nickel tin phosphide Ni₅SnP [P4/mmm, no. 123] by SevenNet-l3i5 (machine-learned potential) (remark: without LO-TO splitting) → highest zone-center phonon frequency 354 cm⁻¹
IrO2 [Pa-3] by TM → volume 10 Å³ per atom [expt.: IrO2 (P42/mnm): volume 10.68 Å³/atom (diffraction)]
CH₃N₃O₂Se [P1̄, no. 2], under an applied pressure of 8 GPa by rVV10 (remark: without LO-TO splitting) → highest zone-center phonon frequency 3158 cm⁻¹
barium zirconium arsenide BaZrAs₂ [P6₃/mmc, no. 194] by SevenNet-l3i5 (machine-learned potential) (remark: without LO-TO splitting) → highest zone-center phonon frequency 192 cm⁻¹
strontium ruthenium germanide SrRu₂Ge₂ [I4/mmm, no. 139] by WC → density of states within about 0.2 eV of the Fermi level 0.430 states/eV per atom
O₂SSeTe₂ [Pm, no. 6] by DFT (LDA) → calculated band gap 1.4 eV
HfNbSeTe₃ [Pm, no. 6] by rVV10 → formation energy -0.7 eV per atom
Al2W2O7 [C2/m] by AM05+U → calculated band gap 0.0 eV
SrPbIn2Al2Te8 [P422] by hybrid DFT (HSE06) → formation energy -0.7 eV per atom
Ba4TiRuO8 [Cmmm], -0.5% uniaxial strain along [010] by DFT-PBEsol → volume 15 Å³ per atom
β-yttrium disilicate [C2/m, no. 12] by MS1 → volume 13 Å³ per atom [expt.: volume 12.92 Å³/atom (280 K, diffraction)]
lanthanum cobalt hydride LaCoH₆ [R3̄m, no. 166] by DFT-PBEsol → formation energy -0.5 eV per atom
ErNiAs [F-43m] by DFT (LDA) → net magnetic moment 1.0 μB per atom
SSe₃Te₂Zr₃ [Cm, no. 8] by rev-vdW-DF2 → calculated band gap 0.0 eV
Hf-Ir-Co compound Hf₄Ir₂Co [R3̄m, no. 166] by PET-OMat-S (machine-learned potential) → formation energy -0.7 eV per atom
Al₆OS₂Se₆ [Imm2, no. 44] by hybrid DFT (HSE06) → formation energy -1.2 eV per atom
lanthanum gold silicide La₃Au₂Si₄ [C2/m, no. 12] by hybrid DFT (HSE06) → density of states within about 0.2 eV of the Fermi level 0.390 states/eV per atom
Sn3Ge3Se5Te [P4mm] by hybrid DFT (HSE06) → volume 26 Å³ per atom
C₈H₈N₂O₂ [C2/c, no. 15], under an applied pressure of 3 GPa by HSE06+D3(BJ) → lowest optical phonon at the zone centre (negative if imaginary) 88.42 cm⁻¹
SnAu2F8 [P-1] by B3LYP → calculated smallest direct gap 3.337 eV
Be-Zr-Ir-Al compound BeZrIrAl [P4₂/mmc, no. 131] by DFT-PBEsol → volume 15 Å³ per atom
lead silicide PbSi₂ [P3m1, no. 156] by DFT-PBEsol → density of states within about 0.4 eV of the Fermi level 0.163 states/eV per atom
PuCo3 [R-3m], +1.5% biaxial strain in the (0001) plane, other dimensions held by PET-OMat-S (machine-learned potential) → energy relative to the unstrained cell 5.715 meV/atom, mean in-plane stress, positive in tension 4.207 GPa
hafnium titanium oxide Hf₃TiO₈ [Pmmm, no. 47], under an applied pressure of 4.5 GPa by hybrid DFT (HSE06) → calculated band gap 3.1 eV